r2SCAN50 run on Mn2Ta2O7 (C2/m), P dopant on a Ta site, 1 in 6 (remark: not the ground state) finished: theoretical widest gap near the Fermi level = 7.650 eV, theoretical gap between filled and empty levels = 7.650 eV, net spin moment of the cell = 30 μB, largest spin moment on one atom = 4.524 μB
HSE06 run on Pb2STe(001) (C2/m), 7.2 Å film finished: ionization potential = 4.2 eV
r2SCAN+SOC run on Zr2PtSi2 (Immm), neutral Zr-on-Si antisite, 35-atom cell finished: density of states within about 0.4 eV of the Fermi level = 0.505 states/eV per atom
PBEsol run on 2H delafossite YCuO2, Br dopant on an O site, 1 in 16 finished: net spin moment of the cell = 0.999 μB, largest spin moment on one atom = 0.140 μB
r2SCAN run on Ba4As2S (Fd-3m) finished: volume = 44 Å³/atom
LDA run on CdGe2O5(100) (P-1), 9.7 Å film (remark: doubtful: it includes the strain energy of another functional's geometry) finished: surface energy = 1.3 J/m2
LDA run on Ti3FeAl3Si2 (P-62m), vanadium dopant on a Ti site, 16.7% V finished: density of states within about 0.4 eV of the Fermi level = 0.721 states/eV per atom
r2SCAN+D3(BJ)-ATM run on Al2VO5(001) (Cmcm), 9.6 Å film finished: ionization potential = 5.7 eV
LDA run on TiNi2Si6 (P-3m1) (remark: doubtful: it includes the strain energy of another functional's geometry) finished: formation energy = -0.4 eV/atom
HSE12 run on Rb2ReI6 (Fm-3m) (remark: not the ground state) finished: electron effective mass = 1.05 m_e
LDA run on Sc4SnBiN2 (P-6m2), neutral Sc-on-Bi antisite, 32-atom cell, from the pure elements (remark: doubtful: it includes the strain energy of another functional's geometry) finished: formation energy = 1.1 eV
HISS run on Sn2O3 (C2/m), sheet, 2 layers finished: theoretical band gap = 2.9 eV
r2SCAN run on Ti5MnIr6 (Immm), Pd dopant on an Ir site (13-fold site), 1 in 12 finished: density of states within about 0.4 eV of the Fermi level = 0.644 states/eV per atom, spin polarisation near the Fermi level = -14.88 %, net spin moment of the cell = 5.828 μB, largest spin moment on one atom = 3.876 μB
LDA run on BaSrAl4 (F-43m), neutral Al vacancy, 24-atom cell, from the pure elements (remark: doubtful: it includes the strain energy of another functional's geometry) finished: formation energy = 1.2 eV
PBEsol run on NbCo6Al5(010) (Cmmm), 18.3 Å film finished: magnetic moment = 0.0 μB/atom
optB86b-vdW run on CrMnAl2(110) (P4mm), 8.2 Å film (remark: doubtful: it includes the strain energy of another functional's geometry) finished: surface energy = 2.0 J/m2
LDA run on LaAuCuGa2 (P4/nmm) (remark: doubtful: it includes the strain energy of another functional's geometry) finished: formation energy = -0.6 eV/atom
r2SCAN0 run on Cd2SiGePAs3 (P1) finished: theoretical band gap = 2.2 eV
r2SCAN+D3(BJ)-ATM run on Ti3S (Cmcm) finished: density of states within about 0.4 eV of the Fermi level = 0.725 states/eV per atom
PBEsol run on Co2Pt7 (Fmmm) finished: volume = 14 Å³/atom
PBEsol run on LaZnGa3 (P21/m), (001) surface, 17.1 Å film finished: surface energy = 1.1 J/m2
PET-MAD-S 1.6 (machine-learned potential) run on Ti3MoRh (Cmcm) finished: shear modulus (Hill average) = 63.98 GPa, Young's modulus (Hill average) = 167.7 GPa, Poisson's ratio (Hill average) = 0.310, longitudinal speed of sound in a polycrystal = 5.658 km/s, transverse speed of sound in a polycrystal = 2.967 km/s, elastic Debye temperature = 395.0 K
r2SCAN+SOC run on AgNO3(001) (P21212), 10.2 Å film finished: surface energy = 0.3 J/m2
SG4 run on TiSi2 (P21/m) finished: volume = 14 Å³/atom [experiment: TiSi2 (Fddd): volume = 14.14 Å³/atom (diffraction)]
r2SCAN run on Ti2Ta2Zn (Fmmm) finished: volume = 17 Å³/atom
HSE06 run on Pd9Cu2Bi (P4/mmm), neutral Bi-on-Cu antisite, 24-atom cell finished: density of states within about 0.4 eV of the Fermi level = 0.515 states/eV per atom
r2SCAN+rVV10+SOC run on Ba8Pt3Pd2 (C2/m), (110) surface, 7.6 Å film (remark: doubtful: the differences between the cells may be largely numerical noise or rounding) finished: work function = 2.3 eV
PBEsol run on NpO2(110) (Fm-3m), 9.4 Å film finished: surface energy = 1.3 J/m2
r2SCAN+rVV10 run on FeCo4 (P-3m1), Ru dopant on a Fe site, 25% Ru finished: density of states within about 0.4 eV of the Fermi level = 0.787 states/eV per atom, spin polarisation near the Fermi level = -58.34 %, net spin moment of the cell = 36.2 μB, largest spin moment on one atom = 2.851 μB
r2SCAN run on Sr5Ca2 (C2/m), Hf dopant on a Ca site, 1 in 8 finished: density of states within about 0.4 eV of the Fermi level = 1.300 states/eV per atom
HISS run on SrPtPoO6(11-20) (P312), 8.1 Å film finished: theoretical band gap = 1.6 eV
PET-OMat-S (machine-learned potential) run on Na2PdH4 (I4/mmm), Ag dopant on a Pd site, 1 in 4 finished: substitution energy = 2.0 eV